DFT results

We ran PBEsol on Al2 Be1 Se1 Te3 (P1, #1) (remark: without LO-TO splitting) and found that its ω$_{max}$(Γ) is 472 cm^-1.
We ran HSE06 on Ag1 Br2 Ga1 I2 (P1, #1) and found that its computed bandgap is 3.7 eV.
We ran PBEsol on the magnesium cadmium zinc sulfide Mg$_{2}$Cd$_{2}$ZnS$_{5}$ (Imm2, #44) and found that its CBM effective mass is 0.19 m₀.
We ran DD-r2SCANH on SiGe (P21) (-2% uniaxial strain along [100]) and found that its computed bandgap is 1.2 eV. As measured, Si0.5Ge0.5 (alloy, amorphous) has an optical gap of 1.45 eV (film, hydrogenated a-Si,Ge:H, about 50 at.% Ge, glow discharge, Tauc plot).
When Ag1 Al1 O5 S1 (C2/c, #15) is calculated with DD-RSH-CAM, the computed bandgap is 6.8 eV.
When the lanthanum ruthenium silicide LaRuSi$_{3}$ (I4mm, #107) is calculated with r2SCAN (remark: without LO-TO splitting), the ω$_{max}$(Γ) is 376 cm^-1.
When YNi4Sn (Cmmm) is calculated with HSE06, the Θ$_{D}$ (elastic) is 371.4 K.
We ran HSE06 on wurtzite boron phosphide (P6$_{3}$mc, #186) and found that its average volume per atom is 12 Å^3/atom. When BP (F-43m) is measured, the volume is 11.68 Å³/atom (diffraction).
When Al1 As1 P1 Sc1 (Cm, #8) is calculated with PBEsol, the frequency of the lowest Γ-point optical mode (negative values denote imaginary frequencies) is 43.05 cm^-1, the orientationally averaged electronic relative permittivity ε$_{r}$,∞ is 9.456 and the orientationally averaged refractive index in the long-wavelength limit is 3.075.
We ran vdW-DF3-opt2 on methane (I$\bar{4}$3m, #217) (remark: doubtful: the pseudopotential, basis or grid may have caused an error) and found that its average volume per atom is 9 Å^3/atom.
We ran PBEsol on C5 Si7 (P31m, #157) and found that its average volume per atom is 12 Å^3/atom.
When Mo1 S2 Se2 V1 (P3m1, #156) is calculated with LDA, the average volume per atom is 18 Å^3/atom.
When the potassium magnesium copper sulfide KMgCuS$_{2}$ (P2/c, #13) (+1.5% shear strain between [001] and [010]) is calculated with SevenNet-0 (machine-learned potential), the energy difference ΔE with respect to the unstrained lattice is 0.124 meV per atom and the shear stress σ$_{s}$ is 0.102 GPa.
When B2 Ba1 Se5 Sr1 (P1, #1) (on the lattice of BaSrB2S5) is calculated with RS-DDH, the computed bandgap is 2.9 eV.
We ran r2SCAN on the sodium bismuth tantalum oxide NaBi$_{2}$TaO$_{6}$ (R3, #146) (+3% biaxial strain in the (10-10) plane) and found that its unit-cell edge length c is 15.09 Å, its volumetric mass density is 8.046 g/cm^3, its mean NN distance is 2.073 Å, its minimum distance from O to its nearest neighbors is 1.904 Å, its distance from oxygen to the furthest atom in its first coordination sphere is 2.529 Å and its ε$_{⊥}$ (normal to the (10$\bar{1}$0) plane) is -2.479 %.
We ran r2SCAN+SOC on intermetallic Ti$_{4}$VPd$_{3}$ (P4/mmm, #123) and found that its average volume per atom is 15 Å^3/atom.